Simulation summary

Fe2Ni9As [P4/mmm] by optPBE-vdW -> mean atomic volume 11.4 A^3/atom
H-type La2Si2O7 [P-1], -1.5% uniaxial strain along [010] by PET-MAD-S 1.6 (machine-learned potential) -> mean atomic volume 13.0 A^3/atom; vs observed: unstrained La2Si2O7 (P-1): volume = 13.17 Å³/atom (diffraction)
ordered Cd₂Ge₀.₅Si₀.₅O₄ [P2/m], at the lattice parameters of Cd₄SnSiO₈ by DD-RSH-CAM -> calculated band gap 2.70 eV
Ta₂Nb₂VC₅ (tantalum niobium vanadium carbide) [R3m], (0001) plane strained biaxially by +1.5%, remaining dimensions unchanged by r²SCAN -> density of states within about 0.2 eV of the Fermi energy 0.378 states/eV per atom, average in-plane stress (tensile positive) 10.36 GPa
HfZr₂PtS₈ (hafnium zirconium platinum sulfide) [P2/m], at the lattice parameters of HfZr₂PtSe₈ by SCAN -> calculated band gap 1.41 eV
C₁₄H₁₂Cl₆Si₂ [P1̄] by GLLB-SC -> calculated minimum vertical band gap 6.283 eV
Li₂Ba₇Cd₂P₁₂O₄₀ [P1̄] by MS-PBEl (remark: doubtful: it includes the strain energy of another functional's geometry) -> E_f -2.51 eV/atom
pyrochlore-type In₂Si₂O₇, (001) plane strained biaxially by +2%, remaining dimensions unchanged by revM06 -> calculated minimum vertical band gap 5.975 eV
NaAgBaFeV₂O₈ [P3m1], under biaxial strain of +1% in the (0001) plane by r²SCAN -> mean atomic volume 13.1 A^3/atom
ordered Mg₀.₅Zn₀.₅LaIn [Immm] by HSE -> E_f -0.44 eV/atom
Pb₃STe₂ [P3m1] by LDA (remark: doubtful) -> E_f -0.29 eV/atom
ordered Mo₀.₅W₀.₅O₃ [P4mm], uniaxially strained by -2.4% along [110] by r²SCAN -> mean lateral strain ε_lat 0.729 %